We ran PBE on ordered Si0.5Ge0.5 (Iba2, no. 45) and found that its mass per unit volume is 4.176 g/cm³, its average nearest-neighbor distance is 2.398 Å, its lattice parameter along the a axis is 6.842 Å, its lattice parameter b is 6.844 Å, its lattice parameter c is 6.842 Å and its average distance from Si to its 4 nearest neighbors is 2.430 Å.
We ran PBEsol on ordered Ag5PS4I1.5Cl0.5 (Cm, no. 8) and found that its mass per unit volume is 5.655 g/cm³, its average nearest-neighbor distance is 2.365 Å, its lattice parameter along the a axis is 12.84 Å, its lattice parameter b is 14.92 Å, its lattice parameter c is 6.411 Å and its β (conventional cell) is 119.9 degrees.
When ordered Na0.5Li0.5TaO3 (Cmmm, no. 65) is calculated with LDA, the mass per unit volume is 7.151 g/cm³, the average nearest-neighbor distance is 2.052 Å, the lattice parameter along the a axis is 7.586 Å, the lattice parameter b is 7.619 Å, the lattice parameter c is 3.920 Å and the average distance from Na to its 8 nearest neighbors is 2.547 Å.
When K5AuP2 (P63/mmc) is calculated with PBEsol, the mass per unit volume is 2.990 g/cm³, the average nearest-neighbor distance is 2.906 Å, the lattice parameter along the a axis is 5.597 Å, the lattice parameter c is 18.60 Å and the mean nearest-neighbour distance of P is 2.386 Å. In the lab, it shows a = 5.636 Å (single crystal, single-crystal X-ray diffraction).
We ran r²SCAN on fergusonite YTaO4 (C2/c, no. 15) and found that its mass per unit volume is 7.535 g/cm³, its average nearest-neighbor distance is 1.960 Å, its lattice parameter along the a axis is 6.990 Å, its lattice parameter b is 10.97 Å, its lattice parameter c is 5.060 Å and its β (conventional cell) is 130.6 degrees. Experiment gives it b = 10.922 Å (powder X-ray diffraction, on the paper's own axes). Experiment gives YTaO4 (phase not stated) a density of 7.5 g/cm³ (Nb-activated phosphor).
When ordered CoSi0.5Ge0.5 (P2_1, no. 4) is calculated with PBE, the mass per unit volume is 7.787 g/cm³, the average nearest-neighbor distance is 2.339 Å, the lattice parameter along the a axis is 4.528 Å, the lattice parameter b is 4.530 Å, the lattice parameter c is 4.544 Å and the β (conventional cell) is 90.62 degrees.
When Ge2N2O (Cmc2_1, no. 36) is calculated with PBEsol, the mass per unit volume is 4.536 g/cm³, the average nearest-neighbor distance is 1.791 Å, the lattice parameter along the a axis is 9.343 Å, the lattice parameter b is 5.784 Å, the lattice parameter c is 5.128 Å and the average distance from Ge to its 4 nearest neighbors is 1.817 Å. Experimentally, it has a = 9.312, b = 5.755, c = 5.105 Å (time-of-flight neutron diffraction, on the paper's own axes).
We ran PBE on AgAu7Zn8 (Pm-3m, no. 221) and found that its mass per unit volume is 12.91 g/cm³, its average nearest-neighbor distance is 2.755 Å, its lattice parameter along the a axis is 6.371 Å, its average distance from Ag to its 8 nearest neighbors is 2.767 Å and its average distance from Au to its 8 nearest neighbors is 2.757 Å.
We ran PBE on ordered Cd0.25Mg0.75Se (P-43m, no. 215) and found that its mass per unit volume is 3.772 g/cm³, its average nearest-neighbor distance is 2.607 Å, its lattice parameter along the a axis is 6.043 Å and its average distance from Mg to its 4 nearest neighbors is 2.596 Å.
When Rb2SnClI5 (I4mm, no. 107) is calculated with PBEsol, the mass per unit volume is 4.381 g/cm³, the average nearest-neighbor distance is 3.015 Å, the lattice parameter along the a axis is 8.117 Å, the lattice parameter c is 11.04 Å and the average distance from Rb to its 12 nearest neighbors is 4.009 Å.
We ran PBE on Ta3SeS3 (Cm, no. 8) and found that its mass per unit volume is 9.318 g/cm³, its average nearest-neighbor distance is 2.501 Å, its lattice parameter along the a axis is 13.83 Å, its lattice parameter b is 3.296 Å, its lattice parameter c is 6.180 Å and its β (conventional cell) is 114.7 degrees.
We ran PBE on InAl2N3 (Pm, no. 6) and found that its mass per unit volume is 4.754 g/cm³, its average nearest-neighbor distance is 1.945 Å, its lattice parameter along the a axis is 5.659 Å, its lattice parameter b is 3.252 Å, its lattice parameter c is 8.003 Å and its β (conventional cell) is 90.10 degrees.
We ran PBE on Ba2CaNSb (P4/mmm) and found that its mass per unit volume is 4.910 g/cm³, its average nearest-neighbor distance is 2.842 Å, its average distance from Ca to its 2 nearest neighbors is 2.470 Å and its average distance from Ba to its 2 nearest neighbors is 2.777 Å.
We ran PBE on SnGeSb2 (P-3m1) and found that its mass per unit volume is 6.592 g/cm³, its average nearest-neighbor distance is 2.978 Å, its average distance from Ge to its 6 nearest neighbors is 2.934 Å and its average distance from Sn to its 6 nearest neighbors is 3.110 Å.
We ran PBEsol on Ba2Pb2ZrNb3O12 (I4mm) and found that its mass per unit volume is 7.620 g/cm³, its average nearest-neighbor distance is 2.194 Å, its lattice parameter along the a axis is 5.778 Å, its lattice parameter c is 16.33 Å, its average distance from Nb to its 6 nearest neighbors is 2.029 Å and its average distance from Zr to its 6 nearest neighbors is 2.084 Å.
We ran PBEsol on Sc3Al2InN6 (Pmm2, no. 25) and found that its mass per unit volume is 5.087 g/cm³, its average nearest-neighbor distance is 2.126 Å, its lattice parameter along the a axis is 3.081 Å, its lattice parameter b is 4.447 Å, its lattice parameter c is 9.239 Å and its average distance from In to its 6 nearest neighbors is 2.260 Å.
We ran r²SCAN on Cd12S10TeSe (P1) and found that its mass per unit volume is 4.905 g/cm³, its average nearest-neighbor distance is 2.562 Å, its lattice parameter along the a axis is 8.061 Å, its lattice parameter b is 8.445 Å, its lattice parameter c is 10.88 Å and its average distance from Se to its 4 nearest neighbors is 2.637 Å.
When ordered Rb2Se0.75S0.25 (Pm-3m, no. 221) is calculated with PBE, the mass per unit volume is 3.039 g/cm³, the average nearest-neighbor distance is 3.453 Å, the lattice parameter along the a axis is 8.044 Å, the average distance from Se to its 8 nearest neighbors is 3.499 Å and the average distance from S to its 8 nearest neighbors is 3.437 Å.
When Tl2TiF6 (P-3m1, no. 164) is calculated with PBE, the mass per unit volume is 6.066 g/cm³, the average nearest-neighbor distance is 2.152 Å, the lattice parameter along the a axis is 6.032 Å, the lattice parameter c is 4.957 Å and the average distance from Tl to its 12 nearest neighbors is 3.094 Å. Experimentally, it has a = 5.961, c = 4.856 Å (powder X-ray diffraction).
We ran PBEsol on TiSn3S4Te2Se2 (Cm, no. 8) and found that its mass per unit volume is 5.103 g/cm³, its average nearest-neighbor distance is 2.567 Å, its lattice parameter along the a axis is 12.93 Å, its lattice parameter b is 7.913 Å, its lattice parameter c is 7.214 Å and its β (conventional cell) is 123.5 degrees.
When GaSb-I is calculated with PBEsol (remark: doubtful), the mass per unit volume is 5.567 g/cm³. In the lab, it shows a density of 5.619 g/cm³ (sphalerite).
We ran PBE+D3(BJ) on ordered BiSbSe0.25S1.25Te1.5 (Pm, no. 6) and found that its mass per unit volume is 6.786 g/cm³, its average nearest-neighbor distance is 2.921 Å, its lattice parameter along the a axis is 7.183 Å, its lattice parameter b is 4.147 Å, its lattice parameter c is 19.27 Å and its β (conventional cell) is 97.17 degrees.
We ran PBEsol on ScIn6GaO12 (R3) and found that its mass per unit volume is 6.755 g/cm³, its average nearest-neighbor distance is 2.077 Å, its lattice parameter along the a axis is 5.429 Å, its lattice parameter c is 28.77 Å, its average distance from Ga to its 6 nearest neighbors is 2.042 Å and its average distance from Sc to its 6 nearest neighbors is 2.121 Å.
We ran r²SCAN on Al2In3P3Sb2 (Cm) and found that its mass per unit volume is 4.541 g/cm³, its average nearest-neighbor distance is 2.491 Å, its lattice parameter along the a axis is 14.04 Å, its lattice parameter b is 4.237 Å, its lattice parameter c is 10.38 Å and its β (conventional cell) is 119.5 degrees.